Simulation summary

## rhombohedral Sb (R-3m), +0.75% biaxial strain in the (11-20) plane
PBE results
remark: doubtful
ΔE vs. the undeformed cell: 0.680 meV/atom

## GeBi3SbTe7 (P3m1), +2.4% uniaxial strain along [11-20]
rev-vdW-DF2 results
ΔE vs. the undeformed cell: 2.862 meV/atom
uniaxial stress (tension positive): 1.168 GPa

## BiAgO2 (R-3m)
SevenNet-l3i5 (machine-learned potential) results
bulk elastic modulus: 91 GPa

## NiPt (P2)
LAK results
remark: doubtful: it includes the strain energy of another functional's geometry
formation energy per atom: -0.2 eV per atom
experiment: NiPt (P4/mmm): formation enthalpy = -19 kJ/mol (298 K, calorimetry)